Calculated properties

| Compound | Space group | Case | Functional | Computed band gap [eV] | measured |
|---|---|---|---|---|---|
| orthorhombic LaLuO3 | - | under biaxial strain of +2% in the (001) plane | DFT-PBEsol | 4.18 | LaLuO3 (Pnma): optical gap 5.6 eV (at an unstated temperature, on a single crystal) |
| rhombohedral Al2Se3 | R-3 | - | sX-LDA | 1.56 | Al2Se3 (wurtzite, P63mc): band gap 3.1 eV (298 K) |
| rhombohedral Mg2Zn3S4Te | R3m | - | HISS | 1.51 | - |
| CsCu2Cl2I | P21/m | - | evGW@r²SCAN | 4.18 | - |
| cubic RuPdAs | F-43m | - | DFT-r2SCAN | 0.00 | - |
| RbHS | P21/m | +1.5% biaxial strain in the (010) plane, other dimensions held | DFT-HSE06 | 4.17 | - |
| orthorhombic Mg2InSc3Cu6 | Immm | - | HSE12s | 0.00 | - |
| orthorhombic YSc2InN4 | Pmm2 | under biaxial strain of +1% in the (010) plane | DFT-r2SCAN | 1.11 | - |